Task: estimate the LDA result for Si2N2O (Cmc21).
Answer: computed smallest valence-to-conduction band gap at the same k-point 5.661 eV

Q: What does HSE06@PBE give for Ga<sub>3</sub>PAs<sub>2</sub> (P3m1) ([0001], [1-100] shear strain component = +2.25%)?
A: The computed smallest valence-to-conduction band gap at the same k-point is 1.241 eV.

Q: What does HSE06@PBE give for I-aurous bromide (+2% isotropic strain within the (110) plane)?
A: The computed smallest valence-to-conduction band gap at the same k-point is 2.378 eV.

Q: What does PBEsol give for InAl<sub>2</sub>P<sub>2</sub>As (Imm2)?
A: The computed smallest valence-to-conduction band gap at the same k-point is 1.381 eV.

Q: What does GLLB-SC give for rhombohedral KNbO3 (R3m)?
A: The computed smallest valence-to-conduction band gap at the same k-point is 5.429 eV.

Q: What does PBE0@PBE give for Pb<sub>4</sub>Zn<sub>2</sub>SeTe<sub>5</sub> (Pm)?
A: The computed smallest valence-to-conduction band gap at the same k-point is 2.074 eV.

Q: What does PBE give for CdZnTe2 (P-4m2) (-1.5% uniaxial strain along [100])?
A: The computed smallest valence-to-conduction band gap at the same k-point is 0.871 eV.

Task: estimate the PBEsol result for Ba<sub>3</sub>ZrSn<sub>2</sub>O<sub>9</sub> (Pmmm) (keeping the Pb<sub>3</sub>ZrSn<sub>2</sub>O<sub>9</sub> lattice).
Answer: computed smallest valence-to-conduction band gap at the same k-point 2.054 eV

Task: estimate the PBE0@PBE result for BaSeS (Cc).
Answer: computed smallest valence-to-conduction band gap at the same k-point 2.686 eV

Q: What does HSE06 give for rock salt burnt lime?
A: The computed smallest valence-to-conduction band gap at the same k-point is 5.762 eV.
Measurements on it find a smallest direct gap of 6.88 eV (NaCl type, single crystal, 2 K, direct gap at X point).

Q: What does LDA give for Cu<sub>2</sub>GaAlO<sub>4</sub> (P-3m1) (-0.5% [11-20] uniaxial strain)?
A: The computed smallest valence-to-conduction band gap at the same k-point is 2.299 eV.

Q: What does LDA give for CuAlAsBr (I212121) (+1.6% biaxial strain in the (001) plane)?
A: The computed smallest valence-to-conduction band gap at the same k-point is 1.004 eV.

Q: What does HSE06@PBE give for a sheet of GeSb<sub>2</sub>SeTe<sub>3</sub> (isotropic in-plane strain of -0.5%)?
A: The computed smallest valence-to-conduction band gap at the same k-point is 0.786 eV.

Task: estimate the GW (G₀W₀@PBE) result for HfSnS<sub>2</sub>Se<sub>2</sub> (P3m1) (-3% isotropic strain within the (0001) plane).
Answer: computed smallest valence-to-conduction band gap at the same k-point 1.654 eV

Task: estimate the HSE06 result for a sheet of WSTe.
Answer: computed smallest valence-to-conduction band gap at the same k-point 2.226 eV

Q: What does PBEsol give for CdMgTe2 (P3m1) (-0.8% biaxial strain in the (0001) plane)?
A: The computed smallest valence-to-conduction band gap at the same k-point is 1.301 eV.

Task: estimate the HSE06@PBE result for Ga<sub>2</sub>PAs (Pmn2<sub>1</sub>) (-1% isotropic strain within the (001) plane).
Answer: computed smallest valence-to-conduction band gap at the same k-point 1.958 eV
In experiments on GaP0.5As0.5 (alloy, F-43m), the smallest direct gap is 2.04 eV (polycrystal, 1e+17 carriers per cm³, 300 K, electroreflectance).

Q: What does GW (G₀W₀@PBE) give for ScInAl2N4 (Pm) (+1% biaxial strain in the (100) plane)?
A: The computed smallest valence-to-conduction band gap at the same k-point is 3.253 eV.

Q: What does LDA give for PbZnS<sub>2</sub> (P3m1) (keeping the PbCdS<sub>2</sub> lattice)?
A: The computed smallest valence-to-conduction band gap at the same k-point is 1.719 eV.

Q: What does HSE06@PBE give for MgZnIn<sub>4</sub>O<sub>8</sub> (F-43m)?
A: The computed smallest valence-to-conduction band gap at the same k-point is 2.976 eV.

Task: estimate the PBE+D3(BJ) result for monoclinic InSe (C2/m).
Answer: computed smallest valence-to-conduction band gap at the same k-point 1.014 eV
When InSe (rhombohedral, R3m) is measured, the smallest direct gap is 1.35 eV.

Q: What does LDA give for ZrPtS<sub>4</sub> (C2/m)?
A: The computed smallest valence-to-conduction band gap at the same k-point is 0.661 eV.

Q: What does PBE give for Bi<sub>2</sub>TaSbO<sub>8</sub> (Cm) (+0.75% isotropic strain within the (010) plane)?
A: The computed smallest valence-to-conduction band gap at the same k-point is 3.161 eV.

Q: What does HSE06 give for CdZnSe<sub>2</sub> (P3m1)?
A: The computed smallest valence-to-conduction band gap at the same k-point is 1.730 eV.
In the lab, CdZnSe2 (alloy, F-43m) shows a band gap of 2.1 eV (experimental value quoted from Adachi's 2009 compilation).